First-principles data

[G0W0@PBE] LaCuOS (lanthanum copper oxysulfide) [P4/nmm], r2SCAN-optimized structure: computed least direct gap = 3.04 eV; vs experiment: band gap 3.1 eV
[MS2] GaSb (gallium antimonide): computed least direct gap = 0.37 eV; vs experiment: band gap 0.7 eV (zincblende, 300 K)
[HSE] Y3AlTiS7 [P63]: computed least direct gap = 1.13 eV
[GW (G0W0@r2SCAN)] Ba3La4O9 [R3]: computed least direct gap = 4.68 eV, computed band gap with spin-orbit coupling = 4.64 eV, computed least direct gap with spin-orbit coupling = 4.64 eV
[HSE] SrRhIrO6 [P312]: computed least direct gap = 1.02 eV
[HSE] Li2FeBr4 [Cmmm]: computed least direct gap = 3.92 eV
[HSE] RbY6C2Br12 [P-1]: computed least direct gap = 1.03 eV
[G0W0@PBE] chalcostibite copper antimony disulfide [Pnma], lattice parameters and atomic positions from r2SCAN+rVV10: computed least direct gap = 1.61 eV; vs experiment: smallest direct gap 1.6 eV (300 K, optical absorption)
[GW (G0W0@r2SCAN)] LaSeF (lanthanum fluoride selenide) [P63/mmc]: computed least direct gap = 3.18 eV, computed band gap with spin-orbit coupling = 3.04 eV, computed least direct gap with spin-orbit coupling = 3.04 eV; vs experiment: band gap 2.81 eV (powder, diffuse reflectance)
[HSE] Ba3Ru2O9 [R-3c]: computed least direct gap = 1.11 eV
[HSE] CsCr4VSe8 [P-1]: computed least direct gap = 1.16 eV
[HSE] CaTi2S4 [C2/m]: computed least direct gap = 1.02 eV
[GW (G0W0@r2SCAN)] Hf3Pd4Sb4 [I-42m]: computed least direct gap = 1.22 eV, computed band gap with spin-orbit coupling = 0.73 eV, computed least direct gap with spin-orbit coupling = 1.17 eV
[r²SCAN] Na2CrUS4 [P2/m]: computed least direct gap = 0.39 eV
[GW (G0W0@r2SCAN)] ceria (CeO2): computed least direct gap = 3.36 eV, computed band gap with spin-orbit coupling = 3.18 eV, computed least direct gap with spin-orbit coupling = 3.29 eV; vs experiment: smallest direct gap 3.37 eV (fluorite, powder, diffuse reflectance), band gap 3.15 eV
[GW (G0W0@r2SCAN)] Cu2ZnGeSe2S2 [Fmm2]: computed least direct gap = 1.11 eV, computed band gap with spin-orbit coupling = 1.10 eV, computed least direct gap with spin-orbit coupling = 1.10 eV; vs experiment: Cu2ZnGeSe2S2 (alloy, I-4): band gap 1.69 eV (film, external quantum efficiency edge)
[HSE] Na3ScPu2Se6 [C2/m]: computed least direct gap = 2.46 eV
[HSE] Sm5Ir2O12 [C2/m] (remark: 4f levels left out): computed least direct gap = 0.95 eV
[HSE] Zr6BCl14 [Cmce]: computed least direct gap = 0.60 eV
[G0W0@HSE06] alpha-copper(I) azide, r2SCAN-optimized structure: computed least direct gap = 3.41 eV; vs experiment: band gap 4.17 eV
[HSE] CeOCl (cerium oxychloride) [P4/nmm]: computed least direct gap = 3.23 eV; vs experiment: band gap 3.05 eV (optical)
[GW (G0W0@HSE06)] Cu2HgSnTe3Se [Cm]: computed least direct gap = 0.43 eV
[an optimally tuned hybrid with spin-orbit coupling] tetragonal CsAuCl3 perovskite [I4/mmm], lattice parameters and atomic positions from r2SCAN+rVV10: computed least direct gap = 1.20 eV
[r2SCAN+U] Y2CoFeO6 [C2/m]: computed least direct gap = 2.52 eV